Calculations on LuCoBN (space group P4/nmm) with MS1 yield a formation energy of -1.1 eV/atom. Calculations on Al3InN2As2 (space group P3m1, #156) with optB86b-vdW yield a density of states within about 0.2 eV of the Fermi energy of 0.110 states/eV per atom. Experiment gives MnCo2Ge (Fm-3m) at ambient pressure a saturation moment per atom of 1.278 μB (saturation magnetisation). With HSE06, we obtain for MnCo2Ge (space group Fm-3m) (at 7.5 GPa) a net magnetic moment μ of 1.3 Bohr magnetons per atom. Calculations on HgZnBe2S4 (space group P-42m, #111) (+0.5% biaxial strain in the (001) plane) with HSE06 yield a min. optical phonon freq. at Γ (imag. as negative) of 68.38 cm-1. Calculations on CaMgScAg3 (space group I4/mmm) with HSE12s yield a density of states within about 0.4 eV of the Fermi energy of 0.485 states/eV per atom and a mixing energy relative to Ca2ScAg3 and Mg2ScAg3 in the P4/mmm structure of 13.64 meV per atom. Calculations on AlAuS2 (space group R-3m, #166) with PBEsol yield a static k value of 11. With r²SCAN+rVV10, we obtain for Pd2AuAgSr2Si4 (space group C222, #21) a formation energy of -0.6 eV/atom. Calculations on AlRuSr2O6 (space group Fm-3m, #225) with PBEsol (remark: not the ground state; without LO-TO splitting) yield a maximum zone-center phonon frequency (no LO-TO splitting) of 805 cm-1. Calculations on Ir6Zn3Al2Ga (space group Immm) (+1.2% shear strain between [001] and [010]) with r2SCAN yield a mean distance to the closest neighbouring atom of 2.578 angstrom, a distance from zinc to the closest atom in its first coordination shell of 2.571 angstrom and a maximum first-shell Zn–neighbour separation r_max of 2.626 angstrom. With HSE06, we obtain for Cu3ScY2 (space group P4/mmm, #123) a calculated bandgap energy of 0.0 eV. Measurements on TiO2 (rutile, P42/mnm) at ambient pressure find a highest zone-centre phonon of 826 cm⁻¹ (Raman). With PET-OMAD-S (machine-learned potential), we obtain for ramsdellite titanium(IV) oxide (at 20 GPa) (remark: without LO-TO splitting) a maximum zone-center phonon frequency (no LO-TO splitting) of 855 cm-1. With BLYP, we obtain for BaCuAl6 (space group P4/mmm) a density of states within about 0.2 eV of the Fermi energy of 0.285 states/eV per atom.